Computed values

[PBEsol] moissanite-6H (silicon carbide), started as P63mc (form 2): formation energy = -0.26 eV per atom; vs observed: formation enthalpy -65.2 kJ/mol, or -0.338 eV/atom (6H, 298 K)
[RPBE] Cd2SSe, sheet: formation energy = -0.44 eV per atom
[LDA] MoTe2 (P21/m) (remark: doubtful: it includes the strain energy of another functional's geometry): formation energy = -0.22 eV per atom; vs observed: formation enthalpy -84 kJ/mol (powder, 298.15 K, quoted from O'Hare and Hope)
[PBE+D3(BJ)] Ca2ZnAs2 (I4/mmm): formation energy = -0.79 eV per atom
[PET-OMAD-S+D3(BJ) (machine-learned potential)] monoclinic ordered SnS1.5Se0.5 (P2/m): formation energy = -0.53 eV per atom
[PBEsol+D3] monoclinic In4Al2P5Sb (Cm) (remark: doubtful: it includes the strain energy of another functional's geometry): formation energy = -0.23 eV per atom
[MACE-MPA-0 (machine-learned potential)] orthorhombic BiScO3 (bismuth scandate) (Pmm2): formation energy = -2.37 eV per atom
[PET-OMat-S (machine-learned potential)] rhombohedral ordered Ge0.4Si0.6 (R3m): formation energy = 0.02 eV per atom
[PET-MAD-S 1.6 (machine-learned potential)] monoclinic zirconium hafnium nitride (Zr4Hf3N7) (C2/m): formation energy = -1.96 eV per atom
[PET-OMat-S+D3(BJ) (machine-learned potential)] monoclinic ordered Ta0.5Nb0.5N (C2): formation energy = -1.25 eV per atom
[LDA] rhombohedral ordered InSbSe1.5Te1.5 (R3m): formation energy = -0.30 eV per atom
[WC] trigonal ordered Mg0.25Zn0.75O (P3m1) (remark: doubtful: it includes the strain energy of another functional's geometry): formation energy = -1.76 eV per atom